Calculated properties

Calculations on CoNi2B (space group Cmcm) with MACE-MPA-0 (machine-learned potential) yield a K0 of 218 GPa. Calculations on Zn4SeTe3 (space group Cm) with Stillinger-Weber (force field) yield a K0 of 65 GPa. With DFT (PBEsol), we obtain for Ir8Co (space group I4/mmm) a K0 of 375 GPa. When ZnGeP2 (I-42d) is measured, the bulk modulus is 79 GPa (energy-dispersive x-ray diffraction in a diamond anvil cell). Calculations on ZnGeP2 (space group C2) with HSE06 hybrid DFT yield a K0 of 84 GPa. Calculations on Nb3Mo3Pt2 (space group R32) with SevenNet-0 (machine-learned potential) yield a K0 of 231 GPa. With r2SCAN meta-GGA, we obtain for Cd2AlIn3O8 (space group R-3m) a K0 of 153 GPa. With PET-OMAD-S (machine-learned potential), we obtain for InGa3Al4N6P2 (space group Cm) a K0 of 142 GPa. With DFT (PBEsol), we obtain for Sc4IrCoNi2 (space group R-3m) a K0 of 137 GPa. Calculations on MgIrP (space group P21/c) with PET-MAD-S 1.6 (machine-learned potential) yield a K0 of 117 GPa. With r2SCAN meta-GGA, we obtain for Ca3Bi3As2PSeS2 (space group P1) a K0 of 53 GPa. Calculations on V5B2C (space group I4/mcm) with DFT (PBEsol) yield a K0 of 279 GPa. Calculations on Sc3Ag3TeSe5 (space group P31m) with PET-MAD-S 1.6+D3(BJ) (machine-learned potential) yield a K0 of 69 GPa. Calculations on Au8Al (space group I4/mmm) with r2SCAN meta-GGA yield a K0 of 153 GPa. Calculations on Cd2HgSTe2 (space group I-4m2) with r2SCAN meta-GGA yield a K0 of 46 GPa. With MACE-MPA-0 (machine-learned potential), we obtain for Y2LuNi3In3 (space group Amm2) a K0 of 82 GPa. Calculations on ZrTi2V2N5 (space group I4/mmm) with DFT (PBEsol) yield a K0 of 294 GPa. With DFT (PBEsol), we obtain for InAl6Sb7 (space group R3m) a K0 of 52 GPa. Calculations on Y6In2N (space group Fm-3m) with PET-OMat-S (machine-learned potential) yield a K0 of 61 GPa. Calculations on Ti2Cr2C3N (space group R-3m) with SevenNet-l3i5 (machine-learned potential) yield a K0 of 266 GPa. Calculations on Mg2Zn8Se2Te3S5 (space group Pm) with SevenNet-l3i5 (machine-learned potential) yield a K0 of 55 GPa. With DFT (PBEsol), we obtain for Cs2TaBr6 (space group P-3m1) a K0 of 12 GPa. Calculations on CuAl2AsSe2 (space group F222) with DFT (PBEsol) (remark: doubtful: it relaxed to a cell whose proportions differ from the given one's by over 8%) yield a K0 of 73 GPa. Calculations on K2PbGe2Se4 (space group C2/m) with MACE-MPA-0 (machine-learned potential) yield a K0 of 18 GPa. With PET-OMat-S (machine-learned potential), we obtain for Na3Ag2AuC6 (space group C2/m) a K0 of 42 GPa.